With DFT (r2SCAN), we obtain for monoclinic Ag2B2TeS2Se in C2, monoclinic a directionally averaged hole effective mass (harmonic mean) of 0.544 mₑ and a highest phonon frequency at q = 0 for the cell used in the calculation of 666.5 cm⁻¹.
With hybrid DFT (HSE06), we obtain for tetragonal BaCaGa in P4/nmm, tetragonal a lowest zone-center optical phonon frequency (negative if imaginary) of 34.42 cm⁻¹.
Calculations on rhombohedral In5P4Sb in R3m, rhombohedral with GFN1-xTB (tight binding) yield an atomic volume of 28 Å^3/atom.
Calculations on rhombohedral MgLa2HfO6 in R-3, rhombohedral with hybrid DFT (HSE06) yield a ΔHf of -3.5 eV/atom.
With EAM (force field), we obtain for orthorhombic Zr2Co2Ag in Immm, orthorhombic (+1.5% biaxial strain parallel to (001)) (remark: doubtful: it relaxed to a cell whose proportions differ from the given one's by over 8%; without LO-TO splitting) an ω_max(Γ) of 296 cm⁻¹.
Experiment gives unstrained PbO2 (P42/mnm) a highest zone-centre phonon of 653 cm⁻¹ (Raman). With vdW-DF3-opt1, we obtain for beta-PbO2 in P42/mnm (+2.4% biaxial strain in the (100) plane, other dimensions held) (remark: without LO-TO splitting) an ω_max(Γ) of 555 cm⁻¹.
Calculations on Ta7Pt in I4/mmm (-1.5% uniaxial strain along [100]) with PET-MAD-S 1.6 (machine-learned potential) yield a lowest zone-center optical phonon frequency (negative if imaginary) of 97.35 cm⁻¹.
Calculations on rhombohedral TaMo6 in R-3m, rhombohedral with DFT (r2SCAN) yield an electronic density of states near the Fermi level (within about 0.2 eV) of 0.476 states/eV per atom.
With optB88-vdW, we obtain for Ti5Al in Cmmm an electronic density of states near the Fermi level (within about 0.2 eV) of 1.307 states/eV per atom.
Calculations on CdLaY in Cmcm with hybrid DFT (HSE06) yield a calculated energy gap of 0.0 eV.
Experimentally, WS2 (R3m) has a volume of 17.74 Å³/atom (diffraction). With PET-OMat-S+D3(BJ) (machine-learned potential), we obtain for 3R-tungsten disulfide in R3m, rhombohedral an atomic volume of 18 Å^3/atom.
Calculations on tetragonal SrMnSn in P4/nmm, tetragonal with hybrid DFT (HSE06) (remark: not the ground state) yield a calculated energy gap of 0.0 eV.